Calculated properties

Compound & Symmetry & System & measured & Theory & Bulk modulus [GPa] \\
\hline
zinc-blende BeS & F-43m & - & bulk modulus = 105 GPa & PET-OMAD-S (machine-learned potential) & 93 \\
L10 PtPd & P4/mmm & - & - & DFT (PBEsol) & 249 \\
B2NAs & P-4m2 & +2% biaxial strain in the (100) plane & - & DFT (PBEsol) & 180 \\
SrGaSiH & P3m1 & +2.4% biaxial strain in the (0001) plane & - & DFT (PBEsol) & 47 \\
ZnHgBeTe$_{3}$ & P3m1 & - & - & DFT (PBEsol) & 49 \\
Li2AgSn & F-43m & - & - & DFT (PBEsol) & 54 \\
MgNi2Sb & Fm-3m & - & - & DFT-LDA & 141 \\
ordered KLiTe$_{0.5}$S$_{0.5}$ & Imma & - & - & PET-OMAD-S (machine-learned potential) & 21 \\